orthorhombic PdSe₂(100), 9.5 Å film by DFT-PBE -> D(E) averaged from about 0.2 eV below to about 0.2 eV above E_F 0.422 states/eV per atom
ordered Cd₀.₄Hg₀.₆Te (space group R3m) by DFT-PBEsol -> lattice parameter a 4.607 Å, c-axis length 56.24 Å
CaCoNiAs₂(100) (space group I4̄m2), 8.0 Å film by DFT-PBEsol -> ⟨d_NN⟩ 2.394 Å, geometric slab thickness excluding atomic radii 6.698 Å, shortest interatomic contact 2.228 Å
ordered Hf₀.₅Zr₀.₅N (space group P4/mmm) by DFT-PBEsol -> D(E) averaged from about 0.2 eV below to about 0.2 eV above E_F 0.309 states/eV per atom, mean Fermi speed 10.25 10⁵ m/s
Hf₂NbTi₅Si₈ (space group Pmm2), Hf-site Y (site 1 of 2), 1 in 4 by DFT-r2SCAN -> lattice parameter a 3.639 Å, b lattice parameter 7.530 Å, c-axis length 9.270 Å, average nearest-neighbor distance at the 12-coordinate dopant site 3.015 Å, relative change in volume per atom 1.810 %
α-Ti (space group P63/mmc), (0001) surface, 4.6 Å film by PW91 (remark: doubtful: it includes the strain energy of another functional's geometry) -> surface energy per unit area 1.83 J m-2; vs expt.: Ti (P63/mmc): mean surface energy 1.7 J/m²
Bi₂InSbTe₆, neutral Te vacancy (next to 2 Bi and 1 In) in a sheet, 20-atom cell, from the pure elements by PET-OMat-S+D3(BJ) (machine-learned potential) -> E_form 1.17 eV
ScGe2SbTe5 (space group P3m1), Ti substituting for Sc, 1 in 4 by PBE0 -> calculated energy gap between occupied and unoccupied states 0.000 eV, total magnetic moment per cell 1 Bohr magnetons, maximum site-projected spin moment 0.950 Bohr magnetons
Sn₃Ag₄In₅ (space group Cm) by PET-MAD-S 1.6 (machine-learned potential) -> E_form 0.01 eV/atom
BiSbSe3 (space group R3m) by MACE-MPA-0+D3(BJ) (machine-learned potential) -> E_form -0.38 eV/atom
In₂GaN₃ (space group Cm) by PET-OMat-S (machine-learned potential) -> Debye temperature derived from elastic moduli 437.6 K
ordered In₀.₇₅Al₀.₂₅P₀.₂₅As₀.₇₅ (space group P3m1) by DFT-PBEsol -> lattice parameter a 4.187 Å, c-axis length 13.76 Å
AlN (space group F4̄3m), neutral Li interstitial defect, 32-atom cell by DFT-r2SCAN -> maximum displacement of a host atom from its unrelaxed position 0.099 Å
TiAlC₂ (space group R3̄m) by DFT-PBE -> single-crystal elastic constant C13 151.3 GPa, single-crystal elastic constant C33 324.5 GPa, single-crystal elastic constant C44 79.12 GPa, Poisson's ratio from the Hill-averaged bulk and shear moduli 0.309, polycrystalline P-wave velocity 9.115 km/s, transverse wave speed c_T in a polycrystalline solid 4.788 km/s
Nb4AsP3 (space group Cm) by DFT-PBE -> D(E) averaged from about 0.4 eV below to about 0.4 eV above E_F 0.287 states/eV per atom
2H-WTe2 (space group P63/mmc), Bi substituting for Te, 1 in 16 by SevenNet-0 (machine-learned potential) (remark: doubtful: it includes the strain energy of another functional's geometry) -> substitution energy E_sub 0.94 eV
ordered InSe₀.₇₅S₀.₂₅ (space group P3m1), neutral Se antisite on the S site, 32-atom cell, from the pure elements by r²SCAN+D3(BJ) -> E_form 0.13 eV
2H-MoTe₂, 2D sheet, 2 layers by HSE06@PBE -> electron affinity χ 3.51 eV; vs expt.: MoTe2 (P63/mmc): electron affinity 4.14 eV (film, 5.6 nm, UPS valence edge combined with the Tauc gap)
Cs₂Se₃(100) (space group Cmc2₁), 12.2 Å film by PW91 (remark: doubtful: it includes the strain energy of another functional's geometry) -> surface energy per unit area 0.15 J m-2
Cs₂AgInCl₂F₄ (space group I4/mmm) by DFT-r2SCAN -> hole eff. mass (directional harmonic avg.) 1.243 m₀
InTe(001) (space group Fm3̄m), 12.6 Å film by rVV10 -> D(E) averaged from about 0.2 eV below to about 0.2 eV above E_F 0.456 states/eV per atom
WTiSi₂(010) (space group P6̄m2), 5.9 Å film by DFT (LDA) -> work function 3.77 eV
cubic BaSnO₃ (space group Pm3̄m), neutral Ba vacancy, 40-atom cell, from the pure elements by DFT-PBE -> E_form 8.52 eV
BiSbSe₂Br₂ (space group P2₁/m), Se-site S (next to 3 Sb), 1 in 8 by vdW-DF -> substitution energy E_sub -0.19 eV